[DFT-HSE06] monoclinic PbLa2Cl8 (C2/m, no. 12): calculated least direct gap = 4.81 eV, calculated band gap with spin-orbit coupling = 3.91 eV, calculated least direct gap with spin-orbit coupling = 4.17 eV
[DFT-HSE06] KLiNpBr6 (P-31c): calculated least direct gap = 3.19 eV
[DFT-HSE06] cubic K2NaIrF6 (Fm-3m, no. 225): calculated least direct gap = 4.64 eV, calculated band gap with spin-orbit coupling = 4.35 eV, calculated least direct gap with spin-orbit coupling = 4.35 eV
[DFT-HSE06] alpha-Al4SiC4: calculated least direct gap = 2.67 eV, calculated band gap with spin-orbit coupling = 1.93 eV [measured: smallest direct gap = 3.2 eV (hexagonal wurtzite-type Al4SiC4, phase modulated spectroscopic ellipsometry), band gap = 2.5 eV (hexagonal wurtzite-type Al4SiC4, phase modulated spectroscopic ellipsometry)]
[DFT-HSE06] rhombohedral RbNa2NpBr6 (R3, no. 146): calculated least direct gap = 3.81 eV
[DFT-HSE06] monoclinic As2P (Cm, no. 8): calculated least direct gap = 0.74 eV, calculated band gap with spin-orbit coupling = 0.66 eV
[GW (G0W0 from r2SCAN)] Ga2GeO5 (Cmcm): calculated least direct gap = 5.46 eV, quasiparticle weight at valence top = 0.79, quasiparticle weight at conduction bottom = 0.84, calculated band gap with spin-orbit coupling = 5.24 eV, calculated least direct gap with spin-orbit coupling = 5.47 eV
[GW (G0W0 from r2SCAN)] monoclinic BaB2S4 (Cc, no. 9): calculated least direct gap = 4.48 eV, quasiparticle weight at valence top = 0.78, quasiparticle weight at conduction bottom = 0.81, calculated band gap with spin-orbit coupling = 4.39 eV, calculated least direct gap with spin-orbit coupling = 4.48 eV
[DFT-HSE06] orthorhombic LuYO3 (Pnma, no. 62): calculated least direct gap = 6.11 eV, calculated band gap with spin-orbit coupling = 6.08 eV, calculated least direct gap with spin-orbit coupling = 6.08 eV
[DFT-HSE06] KLiScCl5 (C2/c): calculated least direct gap = 5.23 eV, calculated band gap with spin-orbit coupling = 5.23 eV
[DFT-HSE06] olivine-type LiNiAsO4: calculated least direct gap = 4.96 eV
[r2SCAN+U+rVV10] RbCrVI6 (P312): calculated least direct gap = 0.88 eV, calculated band gap with spin-orbit coupling = 0.83 eV
[DFT-HSE06] cubic NaSr2MnH6 (Fm-3m, no. 225): calculated least direct gap = 3.09 eV, calculated band gap with spin-orbit coupling = 3.06 eV
[r2SCAN+rVV10] MnSn2Se3 (Pnma): calculated least direct gap = 0.58 eV, calculated band gap with spin-orbit coupling = 0.55 eV
[r2SCAN+rVV10] monoclinic C8H16N4O5 (P21, no. 4): calculated least direct gap = 4.75 eV
[DFT-HSE06] Na2BiInO4 (P2/m): calculated least direct gap = 3.26 eV, calculated band gap with spin-orbit coupling = 2.54 eV, calculated least direct gap with spin-orbit coupling = 2.98 eV
[DFT-HSE06] CsNa(ClO3)2 (C2/c): calculated least direct gap = 7.01 eV, calculated band gap with spin-orbit coupling = 7.01 eV
[DFT-HSE06] RbNa2TlBr6 (R3): calculated least direct gap = 2.70 eV, calculated band gap with spin-orbit coupling = 2.53 eV, calculated least direct gap with spin-orbit coupling = 2.56 eV
[DFT-HSE06] Mn3O4F2 (P-1): calculated least direct gap = 2.31 eV
[DFT-HSE06] Na2MnGaS4 (I-4): calculated least direct gap = 1.86 eV
[DFT-HSE06] monoclinic C5H12ClNO2 (P21, no. 4): calculated least direct gap = 6.65 eV, calculated band gap with spin-orbit coupling = 6.64 eV
[DFT-HSE06] cubic Sm2O3 (remark: 4f levels left out): calculated least direct gap = 5.30 eV [measured: band gap = 5.0 eV (cubic)]
[DFT-HSE06] BiGaO3 (P21/c): calculated least direct gap = 4.39 eV, calculated band gap with spin-orbit coupling = 4.06 eV, calculated least direct gap with spin-orbit coupling = 4.12 eV
[DFT-HSE06] In2S3 (Fddd): calculated least direct gap = 1.94 eV, calculated band gap with spin-orbit coupling = 1.85 eV [measured: In2S3 (β, I41/amd): smallest direct gap = 2.03 eV (300 K, optical), band gap = 2.0 eV (direct)]
[DFT-HSE06] Ca3Be2(HPO4)2(PO4)2·4H2O (P21/c): calculated least direct gap = 7.24 eV, calculated band gap with spin-orbit coupling = 7.24 eV
[DFT-HSE06] C10H10Cl2N2 (P-1): calculated least direct gap = 4.58 eV, calculated band gap with spin-orbit coupling = 4.53 eV
[DFT-HSE06] Fe3Sb(PO4)4 (Pm): calculated least direct gap = 0.61 eV
[DFT-HSE06] monoclinic AsS2 (C2, no. 5): calculated least direct gap = 2.83 eV, calculated band gap with spin-orbit coupling = 2.48 eV
[DFT-HSE06] TlCdMnCl5 (C2/c): calculated least direct gap = 4.68 eV, calculated band gap with spin-orbit coupling = 4.59 eV
[DFT-HSE06] cubic Ba2LuNpO6 (Fm-3m, no. 225): calculated least direct gap = 3.04 eV
[DFT-HSE06] trigonal Hg3SnSe2F6 (P-3m1, no. 164): calculated least direct gap = 3.87 eV, calculated band gap with spin-orbit coupling = 3.53 eV, calculated least direct gap with spin-orbit coupling = 3.90 eV
[r2SCAN+rVV10] rhombohedral K2TlAsBr6 (R3, no. 146): calculated least direct gap = 1.84 eV, calculated band gap with spin-orbit coupling = 1.50 eV